First-principles data

compound; symmetry; system; theory; remark; result; measured
B1 germanium carbide; -; B_C, 1 in every 16 substituted; GFN1-xTB (tight binding); -; density of states within about 0.4 eV of the Fermi level 0.391 states/eV per atom; -
1T-vanadium disulfide; -; 2D sheet, 1 ML; r²SCAN+D3(BJ); -; energy of formation -1.0 eV per atom; -
GeO2 (germanium dioxide); C2/m; vanadium at the germanium position (5-fold site), 1 in every 12 substituted; RPBE; -; "net spin moment of the cell 0.994 μB; largest spin moment on one atom 0.928 μB"; -
MgCd2ZnTe3Se; P1; -; PBE0@PBE; -; calculated band gap 2.6 eV; -
CuP2; P21/c; neutral P vacancy (5-fold site), 24-atom cell; PBEsol; -; "calculated widest gap near the Fermi level 0.336 eV; calculated gap between filled and empty levels 0.000 eV"; undoped CuP2 (P21/c): band gap 1.55 eV (optical absorption edge at room temperature)
CsKAgGaF6; F-43m; -; PBE; -; energy of formation -2.4 eV per atom; -
Sn3Ge4Si5; P3m1; V_Si[0] (site 4 of 5), 36 atoms/cell; RPBE; doubtful; net spin moment of the cell 0.000 μB; -
Mg2Pb (magnesium plumbide); P-3m1; -; r²SCAN; -; volume 25 Å³ per atom; Mg2Pb (Fm-3m): volume 26.38 Å³/atom (293 K, diffraction)